First-principles data

tetragonal Ni₄CoSi₁₀ (space group I4/m) by LDA -> volume 12.5 Å3/atom
orthorhombic TaBiSe₄ (space group Cmmm) by PBE -> volume 28.8 Å3/atom
Ag3Y2In3 (space group P-6m2) by PBEsol -> density of states within about 0.2 eV of the Fermi energy 0.525 states/eV per atom
trigonal ordered VS₁.₅Te₀.₅ (space group P3m1), at the lattice parameters of Mo₂S₃Te by PBE+D3(BJ) -> magnetization M 0.27 μB/atom
zinc-blende niobium mononitride by PET-MAD-S 1.6 (machine-learned potential) -> formation energy -0.89 eV/atom [experiment: NbN (phase not stated): formation enthalpy -246.86 kJ/mol (298 K)]
rhombohedral ordered In₁.₅Al₀.₅O₃ (space group R3) by SevenNet-0 (machine-learned potential) (remark: without LO-TO splitting) -> ω_max(Γ) 597 cm-1
rhombohedral ordered Ga₀.₂₅In₀.₇₅P₀.₅Sb₀.₅ (space group R3m) by SevenNet-l3i5 (machine-learned potential) -> single-crystal elastic constant C44 17.05 GPa, Voigt-Reuss-Hill Poisson ratio ν_VRH 0.307, Vickers hardness predicted by an empirical model 2.786 GPa, longitudinal acoustic velocity (polycrystalline average) 3.634 km/s, isotropic aggregate V_S 1.919 km/s, Debye temperature from elastic constants 206.0 K
trigonal Se (space group P3221), +3% uniaxial strain along [11-20] by PBE+D3(BJ) (remark: without LO-TO splitting) -> ω_max(Γ) 206 cm-1 [experiment: unstrained Se (P3221): highest zone-centre phonon 237 cm⁻¹ (Raman-active A1 mode)]